Computed values

CaPt2Sn (Cmcm, #63) was studied in r2SCAN meta-GGA, where its magnetic moment per atom equals 0.00 μ_B/atom.
Cu15Zn2Ga8Al7Te32 (P1, #1) (no spin) was studied in HSEsol, where its ΔEf equals -0.45 eV/atom.
Ba4Ru3O10 (Cmce, #64) was studied in r2SCAN meta-GGA, where its Wulff shape elongation equals 1.07, its equilibrium morphology flatness equals 1.1, its percentage area of the main crystallographic form in the equilibrium habit equals 33 %, its Wulff-averaged surface energy equals 0.86 J m⁻² and its E_f of a 5 nm nanoparticle equals -2.059 eV/atom.
HgZn3S4 (Pmn21, #31) was studied in r2SCAN+rVV10, where its theoretical electronic band gap equals 1.75 eV.
Within a fit to the RPA's screening (on r2SCAN's bands), SrAl2O4 (C2, #5) is found to have a screening parameter μ of 1.36 Å⁻¹.
Ca27PdC26Se9 (P3m1) was studied in B3LYP, where its theoretical electronic band gap equals 1.82 eV.
FeNiGa (F-43m) was studied in r2SCAN meta-GGA, where its largest atom-resolved magnetic moment equals 2.99 μ_B, its volume magnetization μ0M equals 0.83 T, its absolute spin polarisation at the Fermi level equals 100 % and its energetic preference for ferromagnetism over the lowest-lying alternative ordering equals 254 meV per magnetic atom.
Fe8TiO14 (R3, #146) was studied in r2SCAN+U, where its ΔEf equals -1.89 eV/atom.
Within r2SCAN+rVV10, KLa4Ti12Bi18 (Cmmm, #65) is found to have a Wulff-averaged surface energy of 0.51 J m⁻², a percentage area of the main crystallographic form in the equilibrium habit of 65 %, an equilibrium morphology flatness of 3.59, a Wulff shape elongation of 1.03, a sphericity (Wulff construction) of 0.70 and an E_f of a 5 nm nanoparticle of -0.408 eV/atom.
Within r2SCAN meta-GGA, Ag_i in In2WN4 (R-3, #148) (remark: may include the filling of a band) is found to have a binding energy Eb of one inserted Ag atom of -1.86 eV.
Within r2SCAN meta-GGA, LiSr2TaN3F (Pbca, #61) is found to have a Wulff shape elongation of 1.03, an equilibrium morphology flatness of 1.67, a percentage area of the main crystallographic form in the equilibrium habit of 45 %, a Wulff-averaged surface energy of 0.99 J m⁻², an E_f of a 5 nm nanoparticle of -1.704 eV/atom and a sphericity (Wulff construction) of 0.84.
BaMg2I6 (P-31m, #162) was studied in r2SCAN meta-GGA, where its cell volume per atom equals 41.5 Å³/atom.
Mo2CCl2 (P-3m1) was studied in HSE06 hybrid DFT, where its theoretical electronic band gap equals 1.24 eV.
Within r2SCAN+rVV10, Y3N2 (R-3m) is found to have an elastic shear modulus of 50 GPa and an E-modulus of 128 GPa.
Within r2SCAN meta-GGA, a (100) slab of Ti4Ir2O (Fd-3m, #227) is found to have a surface formation energy of 2.36 J m⁻².
Cm3O (P6322) was studied in r2SCAN meta-GGA, where its ρ equals 13.06 g/cm³, its E_hull (compound itself excluded from the hull) equals 93 meV/atom, its cohesive energy per atom equals 4.91 eV/atom and its total DOS at the Fermi energy equals 0.77 per eV per atom.
A (111) slab of RuIn2Sn (P42/mnm, #136) was studied in RPBE, where its ΔE_H (RPBE) equals -0.33 eV, its ΔE_S (RPBE) equals -0.80 eV and its RPBE adsorption energy of H relative to that of S equals 0.46 eV.
Within r2SCAN meta-GGA, BeScAlO4 (Pnma, #62) is found to have an elastic shear modulus of 118 GPa and an E-modulus of 296 GPa.
Within HSE06 hybrid DFT, CsIn2Te4 (C2/m, #12) is found to have a theoretical electronic band gap of 0.52 eV.
Sr2La2As3 (R-3m, #166) was studied in r2SCAN+rVV10, where its ΔEf equals -1.48 eV/atom.
Cs20ReAs3S16F8 (Amm2, #38) was studied in r2SCAN meta-GGA, where its ρ equals 3.54 g/cm³, its E_hull (compound itself excluded from the hull) equals 61 meV/atom and its cohesive energy per atom equals 3.37 eV/atom.
Ba2SiTe2S2 (P21/m) was studied in r2SCAN+rVV10, without spin-orbit coupling, at 300 K, where its DOS effective mass of electrons mde equals 0.77 m_0 and its valence-band DOS effective mass equals 0.87 m_0.
Within HSE06 hybrid DFT, Y2Hf3N6 (C2/m, #12) is found to have a magnetic moment per atom of 0.00 μ_B/atom.
HfGa2 (I41/amd, #141) was studied in r2SCAN meta-GGA, where its cell volume per atom equals 17.1 Å³/atom. In the lab, HfGa2 (I41/amd) shows a volume of 17.36 Å³/atom (diffraction).